## ZrPdAuTl [F-43m]
hybrid DFT (HSE06) results
calculated energy gap: 0.0 eV

## Ba2ZnS3 [Pnma], +1.6% biaxial strain in the (001) plane
GW (G0W0@r2SCAN) results
calculated energy gap: 3.2 eV
experimental value: unstrained Ba2ZnS3 (Pnma): band gap 3.18 eV (powder, optical absorption spectrum)

## Y4PtGa3 [Imm2], at 1.5 GPa
mBEEF results
calculated energy gap: 0.0 eV

## RbCdInI4Br2 [C2], +1.5% biaxial strain in the (001) plane
DFT-PBEsol results
calculated energy gap: 1.9 eV

## WSn3S4Te4 [P-6m2], on the lattice of WMo3S4Te4
HSE06+D3(BJ) results
calculated energy gap: 0.0 eV

## GeI3 [R-3], at 8 GPa
r2SCAN+D3(BJ) results
calculated energy gap: 1.5 eV

## ScYAl2O6 [P-3m1]
LAK results
calculated energy gap: 4.8 eV

## CdSnAs2 [Ama2], -0.75% biaxial strain in the (001) plane
hybrid DFT (HSE06) results
remark: doubtful
calculated energy gap: 0.3 eV
experimental value: unstrained CdSnAs2 (chalcopyrite, I-42d): band gap 0.26 eV (0 K)

## In6IrTeSe [P-62c]
DFT (r2SCAN) results
calculated energy gap: 0.0 eV

## Fe2Pd3Ni3 [Pm]
DFT-PBEsol results
calculated energy gap: 0.0 eV

## Y5ScSb6 [C2/m], -0.75% biaxial strain in the (001) plane
DFT (r2SCAN) results
calculated energy gap: 0.0 eV

## Mg4RhPd2Ag [R-3m]
vdW-DF3-opt2 results
calculated energy gap: 0.0 eV